DFT results

With HSE12, we obtain for Sc2SSe2 (Immm) (3 GPa) a calculated E_gap of 1.34 eV.

Calculations on nickel titanium (P4/nmm) with AM05 yield a ΔEf of -0.31 eV atom⁻¹. In experiments on TiNi (B2, Pm-3m), the formation enthalpy is -67 kJ/mol.

Calculations on HfPt3S8 (P-3m1) (-1.5% (0001) biaxial strain) with rVV10 yield a strain energy of 5.476 meV/atom and an average of the two in-plane principal stresses (tension taken as positive) of -2.925 GPa.

With DFT (r2SCAN), we obtain for GaAlS2Se (Cm) a calculated E_gap of 2.41 eV.

With PET-MAD-S 1.6 (machine-learned potential), we obtain for Mg3In2 (P-3m1) (remark: without LO-TO splitting) a highest Γ-point phonon frequency of 216 1/cm.

Calculations on ScNbS4 (P2/c) with hybrid DFT (HSE06) yield a calculated E_gap of 1.10 eV.

With MACE-MPA-0 (machine-learned potential), we obtain for B19 TiPt (-1% (001) biaxial strain) a V/N of 15.5 Å3/atom. Experiment gives unstrained TiPt (Pm-3m) a volume of 16.26 Å³/atom (diffraction).

Calculations on Ir2SnPb3 (Pn-3m) with DFT (PBEsol) yield a ΔEf of 0.07 eV atom⁻¹.

Calculations on Ga3BP4 (Amm2) with DFT (PBEsol) yield a direction-averaged hole mass mh (harmonic mean) of 0.228 m_0, a Hill shear modulus of 63.20 GPa, a VRH Young's modulus of 155.6 GPa, a Poisson's ratio (Voigt–Reuss–Hill average) of 0.231 and an empirically predicted hardness HV of 9.543 GPa.

With DFT (r2SCAN), we obtain for Ti3Mo (P4/nmm) a V/N of 16.7 Å3/atom.

With DFT-LDA, we obtain for alpha-dimagnesium tricarbide (shear strain of +4.5% between the [001] and [010] directions) a calculated direct gap Eg,dir of 2.664 eV.

Calculations on LuB (P2_1/m) with hybrid DFT (HSE06) yield a density of states within about 0.4 eV of the Fermi energy of 0.446 states/eV per atom and a largest normal-mode wavenumber at the simulation cell's Brillouin-zone center of 928.2 1/cm.

With DFT (r2SCAN), we obtain for LiScSn2O6 (R3) (under uniaxial strain of -2.4% in the [0001] direction) (remark: without LO-TO splitting) a highest Γ-point phonon frequency of 712 1/cm.

Calculations on Pd2B (Pnnm) (under uniaxial strain of -1% in the [001] direction) with DFT (PBEsol) (remark: without LO-TO splitting) yield a highest Γ-point phonon frequency of 596 1/cm.

With DFT (PBEsol), we obtain for Li2RaGeSe4 (I-42m) (remark: without LO-TO splitting) a highest Γ-point phonon frequency of 299 1/cm.

With DFT (PBEsol), we obtain for Mn3Ni2 (P4/mmm) (remark: doubtful) a single-crystal elastic constant C13 of 166.4 GPa, a single-crystal elastic constant C33 of 187.1 GPa, a single-crystal elastic constant C44 of 127.0 GPa, a maximum site-projected spin moment of 3.426 Bohr magnetons, a Poisson's ratio (Voigt–Reuss–Hill average) of 0.342 and a longitudinal sound velocity vl (polycrystalline) of 5.603 km s⁻¹.

Calculations on BePbZn2S4 (I-42m) with DFT (PBEsol) yield a lowest ω_opt(Γ) (< 0 if imaginary) of 60.08 1/cm, a mean electronic dielectric constant ε∞ of 7.528, a n_avg (long-wavelength limit, mean over directions) of 2.744 and a birefringence Δn (ne − no) of -0.296.

Calculations on Cd5S3Te2 (I-4m2) with rVV10 yield a V/N of 30.0 Å3/atom.

With DFT (PBEsol), we obtain for Nb5Ni (P4/mmm) a lowest ω_opt(Γ) (< 0 if imaginary) of 69.37 1/cm.

With hybrid DFT (HSE06), we obtain for MnAu2 (Immm) (same cell size and shape as MnPt2) a calculated E_gap of 0.00 eV.

With MACE-MPA-0 (machine-learned potential), we obtain for TaWN (P31m) a single-crystal elastic constant C44 of 116.4 GPa, a Poisson's ratio (Voigt–Reuss–Hill average) of 0.333, a longitudinal sound velocity vl (polycrystalline) of 4.984 km s⁻¹, a polycrystalline transverse sound velocity of 2.493 km s⁻¹ and a Debye temperature from elastic constants of 354.1 K.

With vdW-DF3-opt2, we obtain for TiNbC2 (R3m) a lowest ω_opt(Γ) (< 0 if imaginary) of 195.1 1/cm.

With r2SCAN-L, we obtain for W2MoSnC4 (P3m1) a ΔEf of 0.47 eV atom⁻¹.

Calculations on SiGe9 (I-4m2) (under uniaxial strain of +0.8% in the [110] direction) with DFT (PBEsol) yield a strain energy of 0.433 meV/atom and a uniaxial tensile stress (negative in compression) of 0.776 GPa.

Calculations on In2GaAs2Bi (Cm) (same cell size and shape as In2GaAs2Sb) with AM05 yield a calculated E_gap of 0.00 eV.

Calculations on ZrRhPdAu (Pmmm) (under uniaxial strain of +0.8% in the [010] direction) with DFT-LDA yield a density of states within about 0.2 eV of the Fermi energy of 0.209 states/eV per atom and an avg. Fermi velocity vF of 3.492 10⁵ m/s.

Calculations on HfZr3Mo4N4 (I4mm) with MACE-MPA-0 (machine-learned potential) yield a ΔEf of -1.15 eV atom⁻¹.

Calculations on lead hafnium oxide (Ima2) with DD-RSH-CAM yield a calculated E_gap of 3.99 eV. Experiment gives PbHfO3 (perovskite, Pbam) a band gap of 3.4 eV (optical measurement).

Calculations on HfOs4Pt (F-43m) with SevenNet-l3i5 (machine-learned potential) (remark: without LO-TO splitting) yield a highest Γ-point phonon frequency of 270 1/cm.

Calculations on ScAl2B2N5 (Imm2) with hybrid DFT (HSE06) yield a lowest ω_opt(Γ) (< 0 if imaginary) of 117.6 1/cm.

With PET-OMAD-S (machine-learned potential), we obtain for Mg6ZnS2Se5 (R3m) a Hill shear modulus of 15.17 GPa, a VRH Young's modulus of 41.36 GPa, a single-crystal elastic constant C11 of 75.18 GPa, a single-crystal elastic constant C12 of 39.97 GPa, a single-crystal elastic constant C13 of 35.19 GPa and a single-crystal elastic constant C33 of 82.54 GPa.

With DFT (PBEsol), we obtain for HfCoZn (Cmcm) (remark: without LO-TO splitting) a highest Γ-point phonon frequency of 270 1/cm.